DFT results

Task: estimate the CHGNet 0.3.0+D3(BJ) (machine-learned potential) result for C6Br4O6Ru2 (C2/m) (at 4 GPa) (remark: doubtful: it relaxed to a cell whose proportions differ from the given one's by over 8%).
Answer: V/N 15.4 Å³/atom

Q: What does r2SCAN give for monoclinic Sr₂YRuO₆ (C2/m)?
A: The V/N is 13.7 Å³/atom.

Q: What does r2SCAN give for tetragonal SrIrGe₃ (I4mm) (+0.75% uniaxial deformation along [110])?
A: The V/N is 20.4 Å³/atom.

Q: What does MEAM (force field) give for cubic MnNi₇ (Fm3̄m) (at a pressure of 16 GPa)?
A: The V/N is 10.3 Å³/atom.

Task: estimate the PET-OMAD-S (machine-learned potential) result for rhombohedral LuRbO₂ (R3̄m).
Answer: V/N 18.3 Å³/atom
In the lab, it shows a volume of 15.98 Å³/atom (diffraction).

Task: estimate the r2SCAN+D3(BJ) result for monoclinic Zr₄SnTe₁₀ (C2/m).
Answer: V/N 31.3 Å³/atom

Task: estimate the vdW-DF2 result for rhombohedral AuAlSe₂ (R3̄m).
Answer: V/N 25.5 Å³/atom

Q: What does r2SCAN give for rhombohedral Ti₂Co₃Ir (R3̄m)?
A: The V/N is 12.8 Å³/atom.